Calculated properties

SrZn2Sb2 in P-3m1, at 1 GPa | MACE-MPA-0 (machine-learned potential) | volume per atom: 27.3 Å³ per atom [lab value: SrZn2Sb2 (P-3m1) at ambient pressure: volume 27.06 Å³/atom (diffraction)]